Calculated properties

According to PBEsol, ordered In$_{0.25}$Ga$_{0.25}$Al$_{0.5}$N (Pm) (uniaxial strain ∥ [100]: +0.75%) has a calculated minimum direct band gap of 1.576 eV.
At the PBE+D3 level, AlB$_3$N$_4$ (Imm2) (external pressure of 3 GPa) shows a calculated minimum direct band gap of 3.119 eV.
According to PBEsol0, lead-tin yellow type I (Pb$_2$SnO$_4$) (P4$_2$/mbc) (ε$_{biax}$ = +1.2% in the (100) plane) has a calculated minimum direct band gap of 3.819 eV.
According to PW91, GaB$_2$As$_3$ (Imm2) (ε$_{biax}$ = +1% in the (001) plane) has a calculated minimum direct band gap of 0.842 eV.
At the HSE06 level, ScPb$_2$NbO$_6$ (P4/mmm) shows a calculated minimum direct band gap of 2.424 eV. In experiments on ScPb2NbO6 (alloy, Pm-3m), the band gap is 3.2 eV (optical absorption edge).
According to RPBE, ZrSi$_3$O$_8$ (P3) (+1.6% [0001] uniaxial strain, lateral dimensions fixed) has a calculated minimum direct band gap of 5.126 eV.
At the TASK level, sodium lutetium sulfide (NaLuS$_2$) (R$\bar{3}$m) (+4.5% [1$\bar{1}$00] uniaxial strain, lateral dimensions fixed) shows a calculated minimum direct band gap of 4.570 eV.
According to revTPSS, GeSi$_2$O$_6$ (C222) (uniaxial strain ∥ [010]: +1%) has a calculated minimum direct band gap of 4.947 eV.
According to PBE0@PBE, ordered MgS$_{0.75}$Te$_{0.25}$ (Pm) has a calculated minimum direct band gap of 3.659 eV.
According to HSE06@PBE, tin(IV) oxide (SnO$_2$) (P6$_2$22) has a calculated minimum direct band gap of 3.544 eV. In experiments on SnO2 (P42/mnm), the band gap is 3.7 eV (n-type).
At the PBE0@PBE level, LiCaHGeO$_4$ (P2$_1$) shows a calculated minimum direct band gap of 6.778 eV.
According to HSE06, InSbSTe$_2$ (R3m) has a calculated minimum direct band gap of 1.310 eV.
At the PBE+D3 level, MgZn$_5$S$_6$ (P3m1) shows a calculated minimum direct band gap of 2.163 eV.
According to PBE0, In$_2$Ga$_3$AlAs$_6$ (P3m1) ((0001) plane strained biaxially by +1%, remaining dimensions unchanged) has a calculated minimum direct band gap of 1.383 eV.
According to PBE, Li$_2$ZnTiH$_8$ (P$\bar{1}$) (+3% [001] uniaxial strain, lateral dimensions fixed) has a calculated minimum direct band gap of 1.292 eV.
At the PBEsol level, MgNb2O6 (P42/mnm) (-0.5% biaxial strain in the (001) plane) shows a calculated minimum direct band gap of 2.315 eV. Measurements on unstrained MgNb2O6 (Pbcn) find an optical gap of 4.2 eV (single crystal, 15 K, optical absorption edge).